Computed values

Task: estimate the HSE06 result for trigonal BaMgAg2V2O8 (space group P-3, trigonal) (uniaxial strain ε = +0.8% along [0001]).
Answer: volume 14 A^3/atom

Q: What does PET-MAD-S 1.6 (machine-learned potential) give for orthorhombic Mg2AgAlS4 (space group Ama2, orthorhombic)?
A: The volume is 22 A^3/atom.

Q: What does PBEsol give for Mn3Fe3Co2Ni2 (space group P4mm) (-1.5% biaxial strain in the (001) plane) (remark: doubtful)?
A: The volume is 10 A^3/atom.

Q: What does HSE06 give for trigonal Ti2CoPd2Si4 (space group P-3m1, trigonal) (uniaxial strain ε = +1.6% along [11-20])?
A: The volume is 15 A^3/atom.

Q: What does HSE06 give for orthorhombic Ca4TiSiO8 (space group Cmmm, orthorhombic)?
A: The volume is 11 A^3/atom.

Task: estimate the r2SCAN+rVV10 result for orthorhombic SrPdS2O (space group Cmcm, orthorhombic).
Answer: volume 18 A^3/atom

Q: What does PET-OMAD-S (machine-learned potential) give for rhombohedral V3Re4 (space group R-3, rhombohedral)?
A: The volume is 14 A^3/atom.

Q: What does r2SCAN+rVV10 give for monoclinic PtZrSe3Te (space group Pm, monoclinic) (uniaxial strain ε = +0.75% along [001])?
A: The volume is 24 A^3/atom.

Q: What does r2SCAN give for cubic BeHg3S4 (space group P-43m, cubic) (at p = 2 GPa)?
A: The volume is 22 A^3/atom.

Q: What does HSE06+D3(BJ) give for C12H12Br2Cl2AuN2 (space group P-1)?
A: The volume is 12 A^3/atom.

Q: What does rVV10 give for monoclinic LuIBr (space group P2_1/m, monoclinic)?
A: The volume is 31 A^3/atom.

Q: What does MACE-MPA-0 (machine-learned potential) give for monoclinic CuGeF4 (space group C2/c, monoclinic) (at p = 3 GPa)?
A: The volume is 13 A^3/atom.

Q: What does r2SCAN give for Ti4Rh4Sb3As (space group P-43m)?
A: The volume is 18 A^3/atom.

Task: estimate the r2SCAN+D3(BJ) result for rhombohedral Sc4Se3Te3 (space group R-3m, rhombohedral) (+0.75% biaxial strain parallel to (0001)).
Answer: volume 27 A^3/atom

Task: estimate the PET-OMat-S (machine-learned potential) result for Fe2Co2Si (space group R-3m).
Answer: volume 11 A^3/atom

Task: estimate the r2SCAN result for monoclinic In2Ga3P4Sb (space group Cm, monoclinic) (uniaxial strain ε = -1.2% along [010]).
Answer: volume 24 A^3/atom

Q: What does vdW-DF2 give for tetragonal Ir2NbGe2 (space group I4/mmm, tetragonal)?
A: The volume is 18 A^3/atom.

Task: estimate the r2SCAN result for VNiSi (space group Pnma).
Answer: volume 12 A^3/atom

Q: What does r2SCAN give for tetragonal Tl3BiTe4 (space group I4/mmm, tetragonal)?
A: The volume is 34 A^3/atom.

Q: What does rigid-ion Morse (force field) give for trigonal MgZn2O3 (space group P-3m1, trigonal) (+1.6% biaxial strain parallel to (0001))?
A: The volume is 9 A^3/atom.

Q: What does PBEsol give for tetragonal Sc3CoCu2 (space group P4/mmm, tetragonal)?
A: The volume is 16 A^3/atom.

Task: estimate the PBEsol result for hcp Cu.
Answer: volume 11 A^3/atom
Measurements on Cu (Fm-3m) find a volume of 11.81 Å³/atom (diffraction).

Q: What does rVV10 give for triclinic C10HgMn2O10 (space group P-1, triclinic) (at p = 1.5 GPa)?
A: The volume is 14 A^3/atom.
Experimentally, C10HgMn2O10 (P-1) at ambient pressure has a volume of 16.19 Å³/atom (diffraction).

Q: What does PET-OMat-S (machine-learned potential) give for tetragonal Nb3VRh4 (space group I4/mmm, tetragonal)?
A: The volume is 15 A^3/atom.

Q: What does MACE-MPA-0 (machine-learned potential) give for Ta2TiSiC4 (space group P3m1)?
A: The volume is 13 A^3/atom.

Task: estimate the PET-OMAD-S (machine-learned potential) result for tetragonal Ag8Pb (space group I4/mmm, tetragonal).
Answer: volume 18 A^3/atom

Task: estimate the r2SCAN+D3(BJ)-ATM result for orthorhombic C6H6N2O2 (space group Pna2_1, orthorhombic).
Answer: volume 9 A^3/atom
Experimentally, C6H6N2O2 (Pna21) has a volume of 9.22 Å³/atom (100 K, diffraction).

Task: estimate the PBEsol result for rhombohedral ZrTaCoNi3 (space group R3m, rhombohedral).
Answer: volume 13 A^3/atom

Q: What does HSE06 give for cubic Nb2MoAl (space group Fm-3m, cubic)?
A: The volume is 17 A^3/atom.

Task: estimate the EAM (force field) result for monoclinic CoFe8Pt3 (space group P2/m, monoclinic).
Answer: volume 12 A^3/atom

Task: estimate the r2SCAN+rVV10 result for monoclinic Sn2H2Cl4 (space group P2_1/c, monoclinic) (at p = 0.5 GPa).
Answer: volume 23 A^3/atom

Task: estimate the r2SCAN+D3(BJ) result for trigonal Ga5Al3Se5S3 (space group P3m1, trigonal) (at p = 1.5 GPa).
Answer: volume 22 A^3/atom